Calculated properties

Crystal & Symmetry & Case & Method & Remark & Result & measured \\
\hline
tetragonal In$_{2}$CuO$_{4}$ & P4/ncc, tetragonal & - & SevenNet-0 (machine-learned potential) & not the ground state & cell volume per atom 12.5 Å3/atom & In2CuO4 (I4/mmm): volume = 13.51 Å³/atom (diffraction) \\
cubic HfNiCuIn & F$\bar{4}$3m, cubic & -1% biaxial strain in the (001) plane & r2SCAN & - & ρ 11.19 g cm⁻³; average nearest-neighbor distance 2.716 angstrom; minimum distance from Ni to its nearest neighbors 2.716 angstrom; longest Ni bond length in the first coordination shell 2.716 angstrom; strain perpendicular to the (001) plane 1.395 % & - \\
trigonal Ga$_{3}$PBi$_{2}$ & P3m1, trigonal & - & r2SCAN & - & ρ 6.532 g cm⁻³; average nearest-neighbor distance 2.551 angstrom; unit cell dimension a 4.281 angstrom; c 10.54 angstrom; avg. NN distance at the Bi site (4 neighbors) 2.694 angstrom & - \\
cubic Sc$_{3}$InN$_{4}$ & P$\bar{4}$3m, cubic & - & SevenNet-0 (machine-learned potential) & - & Γ-point frequency of the computational cell's topmost phonon branch 629.3 cm-1; InN–ScN mixing energy (F$\bar{4}$3m endmembers as reference) -11.12 meV per atom & - \\
rhombohedral InAl$_{3}$P$_{3}$Sb & R3m, rhombohedral & - & r2SCAN & - & cell volume per atom 23.9 Å3/atom & - \\
FeMn4Ni4 & I4/mmm & - & BLYP & not the ground state; doubtful & net magnetization 0.02 μ_B/atom & - \\
tetragonal HfAg$_{5}$ & P4/mmm, tetragonal & +1% biaxial strain in the (001) plane & r2SCAN & - & strain perpendicular to the (001) plane -1.493 % & - \\
rhombohedral Pb$_{5}$C$_{2}$Ge$_{3}$ & R3m, rhombohedral & at 4 GPa & HSE06 & - & electronic density of states near the Fermi level (within about 0.2 eV) 0.149 states/eV per atom & - \\
SrAuZn2Ga & Imm2 & - & PET-MAD-S 1.6 (machine-learned potential) & - & formation enthalpy -0.48 eV/atom & - \\
rhombohedral MgCdZn$_{5}$O$_{7}$ & R3m, rhombohedral & - & HSE06 & - & cell volume per atom 12.5 Å3/atom & - \\
tetragonal HfRu$_{2}$Si$_{2}$ & I4/mmm, tetragonal & - & PET-OMat-S (machine-learned potential) & - & C$_{44}$ 62.96 GPa; Voigt-Reuss-Hill Poisson ratio ν$_{VRH}$ 0.331; longitudinal wave velocity of the polycrystalline aggregate 5.577 km/s; transverse sound velocity v$_{t}$ of the polycrystalline aggregate 2.805 km/s; Debye temperature (elastic) 375.3 K & - \\
monoclinic ScBi$_{3}$Se$_{4}$Te$_{2}$ & Cm, monoclinic & - & r2SCAN+D3(BJ) & - & calculated direct band gap 1.001 eV & - \\